| Crystal | Symmetry | Case | Method | Remark | Result | experimental value |
|---|---|---|---|---|---|---|
| wurtzite BP | P63mc | - | GGA-PBEsol | - | compression modulus 169 GPa | BP (F-43m): bulk modulus 172 GPa |
| OsS2 | Pa-3 | on the lattice of FeS2 | GGA-PBEsol | - | average nearest-neighbor distance 2.136 Å; average distance from the Os site to its 6 nearest neighbors 2.230 Å | - |
| InAl2PAs2 | I-4m2 | +1.5% biaxial strain in the (001) plane, other dimensions held | r²SCAN | - | harmonic mean of the directional hole effective masses 0.239 m₀ | - |
| Al2InP2As | I-4m2 | on the lattice of GaAl2P2As | DFT-LDA | - | electron effective mass 0.31 m₀ | - |
| Al2Mo | P6/mmm | - | PET-OMat-S (machine-learned potential) | - | mean atomic volume 15.2 Å^3/atom | - |
| alpha-alane (AlH3) | - | - | DFT-LDA | - | theoretical lowest direct bandgap 2.545 eV | optical gap 3.72 eV (powder, UV-vis diffuse reflectance absorption edge) |
| CdHgS2 | P-4m2 | - | WC | - | theoretical lowest direct bandgap 0.181 eV | - |
| L12 Al3Sc | Pm-3m | - | PW91 | doubtful | Fermi-surface average of v_F 7.265 10⁵ m/s | - |
| fcc Ca | - | - | MEAM (force field) | - | mean atomic volume 43.4 Å^3/atom | volume 43.63 Å³/atom (299 K, diffraction) |
| ZnLiP | F-43m | - | PET-MAD-S 1.6 (machine-learned potential) | - | mean atomic volume 15.5 Å^3/atom | volume 16.08 Å³/atom (diffraction) |
| NaCl-type KI | - | - | r²SCAN+rVV10 | without LO-TO splitting | top zone-centre optical mode 110 cm⁻¹ | KI (Fm-3m): highest zone-centre phonon 101 cm⁻¹ (film, far-infrared transmission) |
| Zn2SSe | P-6m2 | - | revPBE | - | theoretical E_g 0.35 eV | - |